First-principles data

Q: What does r2SCAN+rVV10 give for RbThSbSe (R3m)?
A: The volume is 36.0 Å³ per atom.

Q: What does r2SCAN give for Co2BeGe2 (P-3m1)?
A: The volume is 12.0 Å³ per atom.

Q: What does r2SCAN give for TlAlTe2 (C2) (no spin)?
A: The volume is 35.7 Å³ per atom.

Task: estimate the r2SCAN result for K2LaS4Cl (I-42d).
Answer: volume 28.6 Å³ per atom

As measured, Cu2CoGeS4 (I-42m) has a volume of 18.35 Å³/atom (diffraction).
Q: What does r2SCAN give for stannite-type copper cobalt germanium sulfide?
A: The volume is 18.1 Å³ per atom.

Q: What does r2SCAN give for Li7BaCd2 (P6/mmm)?
A: The volume is 24.4 Å³ per atom.

Task: estimate the r2SCAN result for U3HfSb5 (P63/mcm).
Answer: volume 26.4 Å³ per atom

Task: estimate the r2SCAN result for BaFeBe2H8 (R-3m).
Answer: volume 12.6 Å³ per atom

Q: What does r2SCAN give for CsTiVF6 (Imma)?
A: The volume is 16.3 Å³ per atom.

Task: estimate the r2SCAN+U+rVV10 result for potassium manganese chloride (Imma).
Answer: volume 24.6 Å³ per atom

Q: What does PBE give for Th2PaIr3Pd2 (Cmcm)?
A: The volume is 20.8 Å³ per atom.

Q: What does r2SCAN+D4 give for LiOH·3H2O (P1)?
A: The volume is 6.8 Å³ per atom.

Q: What does r2SCAN+rVV10 give for BiInSe3 (Pnma)?
A: The volume is 27.4 Å³ per atom.

Q: What does r2SCAN give for YIrGa2 (Cmcm)?
A: The volume is 18.3 Å³ per atom.

Task: estimate the r2SCAN result for AgSiF6 (P21).
Answer: volume 16.1 Å³ per atom

Task: estimate the r2SCAN+rVV10 result for KAuSb (P63/mmc).
Answer: volume 31.1 Å³ per atom